Simulation summary

DFT (PBEsol) predicts that hexagonal FeGe in P6/mmm (+2.4% shear strain between [0001] and [1-100]) has a calculated band gap of 0.00 eV. When unstrained FeGe (hexagonal kagome (CoSn type), P6/mmm) is measured, the band gap is 0 eV (metallic, no gap).
DFT (LDA) gives NbP in P63/mmc (initialized in the NiAs-type phase) (remark: doubtful) a mean Fermi velocity of 3.137 10⁵ m/s.
WC predicts that NiAs-type PtSn in P63/mmc has a volume of 20.1 Å³/atom. Experiment gives it a volume of 19.78 Å³/atom (diffraction).
DFT (r2SCAN) predicts that marcasite FeS2 in Pnnm has a volume of 13.5 Å³/atom. Experiment gives FeS2 (Pnnm) a volume of 13.61 Å³/atom (diffraction).